DFT results

## beta-PbO (space group #57), (100)-plane biaxial strain: +0.5%
HSE12 results
calculated bandgap: 3.25 eV
expt.: unstrained PbO (orthorhombic beta, Pbcm): band gap = 2.5 eV

## CaAgLaGa (space group F-43m)
OFR2 results
near-Fermi-level density of states (DOS, window half-width ≈ 0.2 eV): 0.629 states/eV per atom
mean magnitude of the group velocity on the Fermi surface: 4.433 10⁵ m/s

## La$_{3}$P$_{2}$Te (space group #71)
DFT-PBEsol results
Debye temperature from elastic constants: 284.5 K

## LiPr2Se3H (space group Immm)
PBEsol+SOC results
net magnetization: 0.56 μB/atom

## MgAg$_{2}$TiSe$_{4}$ (space group #82), +2.25% shear deformation between [110] and [001]
DFT-PBEsol results
remark: without LO-TO splitting
highest-frequency Γ mode without LO–TO splitting: 319 cm-1

## In$_{2}$Ge$_{2}$Ga$_{2}$Te$_{5}$Se (space group #38)
DFT-PBEsol results
cell volume per atom: 26.0 Å³ per atom

## Pb$_{2}$Zn$_{2}$STe$_{3}$ (space group #6)
DFT-r2SCAN results
average nearest-neighbor distance at the 4-coordinate Pb site: 3.147 Å

## NiCu$_{5}$ (space group #10)
BEEF-vdW results
near-Fermi-level density of states (DOS, window half-width ≈ 0.2 eV): 0.408 states/eV per atom

## NaSc2BiO6 (space group R3), at 4 GPa
optPBE-vdW results
remark: without LO-TO splitting
highest-frequency Γ mode without LO–TO splitting: 650 cm-1

## RbRhO$_{2}$ (space group #166)
DFT-PBEsol results
elastic stiffness c33: 188.4 GPa
elastic stiffness c44: 58.46 GPa
polycrystalline Poisson's ratio ν (Hill average): 0.261
aggregate compressional wave velocity V$_{P}$: 5.717 km s⁻¹
v$_{t}$ (polycrystal): 3.252 km s⁻¹
Debye temperature from elastic constants: 455.0 K

## ordered Hf$_{0.5}$Zr$_{0.5}$Pd (space group #47)
DFT-r2SCAN results
formation enthalpy: -0.62 eV atom⁻¹

## SrPd2GeP (space group I4mm)
DFT-PBEsol results
minimum optical phonon frequency ω$_{min}$ at the Γ point (imaginary modes negative): 66.66 cm-1

## Mn$_{4}$Pd$_{3}$Pt (space group #123)
AM05 results
remark: not the ground state
near-Fermi-level density of states (DOS, window half-width ≈ 0.2 eV): 0.431 states/eV per atom
maximum site-projected spin moment: 3.905 μB

## Ag$_{2}$ZnSiS$_{2}$TeSe (space group #1)
DFT-PBEsol results
bulk modulus B: 61 GPa

## LaFClI (space group #160)
SevenNet-l3i5+D3(BJ) (machine-learned potential) results
minimum optical phonon frequency ω$_{min}$ at the Γ point (imaginary modes negative): 69.47 cm-1

## YZn$_{2}$GaAl (space group #44)
WC results
remark: doubtful: it includes the strain energy of another functional's geometry
formation enthalpy: -0.47 eV atom⁻¹

## BeCd$_{4}$S$_{5}$ (space group #82), at 2 gigapascals
DFT-PBEsol results
calculated direct gap E$_{g}$,dir: 1.591 eV

## NbSi (space group #198)
DFT-r2SCAN results
mass per unit volume: 6.262 g/cm3
avg. NN distance r$_{NN}$: 2.556 Å
lattice constant a: 5.044 Å
average nearest-neighbor distance at the 13-coordinate Si site: 2.895 Å

## As$_{4}$Se$_{3}$ (space group #166), uniaxial strain ε = +0.75% along [1$\bar{1}$00]
r2SCAN+D3(BJ) results
remark: without LO-TO splitting
highest-frequency Γ mode without LO–TO splitting: 285 cm-1

## AgCuAl$_{2}$Te$_{4}$ (space group #82), +3% (100) biaxial strain, out-of-plane dimension fixed
GW (G0W0 from HSE06) results
calculated bandgap: 2.03 eV

## Ga$_{2}$Te$_{3}$ (space group #109), (001)-plane biaxial strain: -0.75%
DFT-PBEsol results
cell volume per atom: 34.0 Å³ per atom

## SrMgScPt$_{2}$ (space group #22)
MACE-MPA-0 (machine-learned potential) results
cell volume per atom: 23.0 Å³ per atom

## CsPSO$_{2}$ (space group #71)
DFT (LDA) results
cell volume per atom: 22.4 Å³ per atom
expt.: CsPSO2 (P21/c): volume = 23.69 Å³/atom (diffraction)

## RbCu4S3 (space group P4/mmm)
DFT (LDA) results
calculated bandgap: 0.00 eV

## HfZrN2O (space group I4mm)
DFT (LDA) results
bulk modulus B: 173 GPa

## Ni$_{3}$CuAl$_{4}$ (space group #123)
SevenNet-0 (machine-learned potential) results
remark: without LO-TO splitting
highest-frequency Γ mode without LO–TO splitting: 328 cm-1

## Mo$_{2}$Al (space group #63)
r2SCAN+D3(BJ) results
formation enthalpy: -0.14 eV atom⁻¹

## MoIrZn (space group #99)
MS1 results
near-Fermi-level density of states (DOS, window half-width ≈ 0.2 eV): 0.398 states/eV per atom

## PbSn$_{3}$SeS$_{3}$ (space group #38)
SOGGA11 results
cell volume per atom: 24.4 Å³ per atom

## N$_{4}$IBr$_{3}$Cl$_{4}$ (space group #2)
rVV10 results
m$_{h}$* (harmonic average over directions): 1.537 mₑ
G$_{Hill}$: 4.47 GPa
Young's modulus E in the Hill approximation: 11.52 GPa
max. Γ phonon freq. (computed cell): 2301 cm-1
NBrCl–NICl mixing energy (P$\bar{1}$ endmembers as reference): 2.051 meV/atom
polycrystalline Poisson's ratio ν (Hill average): 0.287

## Cu$_{5}$Ga (space group #65)
HSEsol results
minimum optical phonon frequency ω$_{min}$ at the Γ point (imaginary modes negative): 136.6 cm-1

## ZrGe (space group #63), (001)-plane biaxial strain: -1.5%
PET-OMAD-S (machine-learned potential) results
remark: without LO-TO splitting
highest-frequency Γ mode without LO–TO splitting: 256 cm-1